Calculated properties

We ran DFT-HSE06 on CeHf7O16 [P1] and found that its average volume per atom is 11.4 Å³ per atom.
When ScIn$_{8}$(AsF$_{6}$)$_{7}$F$_{6}$ [R$\bar{3}$, #148] is calculated with DFT-r2SCAN, the average volume per atom is 14.9 Å³ per atom.
We ran r²SCAN+rVV10 on NbBO$_{4}$ [I4$_{1}$/amd, #141] and found that its average volume per atom is 8.8 Å³ per atom. In experiments on NbBO4 (I41/amd), the volume is 8.81 Å³/atom (diffraction).
We ran DFT-HSE06 on zinc-blende CdS [F-43m] and found that its average volume per atom is 25.5 Å³ per atom. Experimentally, it has a volume of 24.81 Å³/atom (diffraction).
When Ga$_{4}$SnS$_{7}$ (gallium tin sulfide) [Pc, #7] is calculated with DFT-r2SCAN, the average volume per atom is 23.5 Å³ per atom. As measured, Ga4SnS7 (Pc) has a volume of 22.91 Å³/atom (293 K, diffraction).
When Mn2Ni5Ge [P4/mmm] is calculated with DFT-r2SCAN, the average volume per atom is 11.4 Å³ per atom.
We ran DFT-r2SCAN on BaAuGa [P213] and found that its average volume per atom is 28.2 Å³ per atom.
When Cu7S4 [Pnma] is calculated with DFT-r2SCAN, the average volume per atom is 15.2 Å³ per atom. In the lab, Cu7S4 (Pnma) shows a volume of 15.48 Å³/atom (diffraction).
We ran r²SCANh on Hg3CdSe4 [Pmn21] and found that its average volume per atom is 29.1 Å³ per atom.
When copper zinc tin sulphide [I$\bar{4}$, #82] is calculated with r²SCAN+rVV10, the average volume per atom is 19.6 Å³ per atom. Experiment gives it a volume of 20.02 Å³/atom (293 K, diffraction).
We ran r²SCAN+rVV10 on Ni$_{2}$BiTe (nickel bismuth telluride) [P$\bar{6}$m2, #187] and found that its average volume per atom is 18.4 Å³ per atom.
We ran DFT-r2SCAN on Cu$_{8}$HfTi$_{15}$O$_{40}$ (copper hafnium titanium oxide) [P1, #1] and found that its average volume per atom is 10.6 Å³ per atom.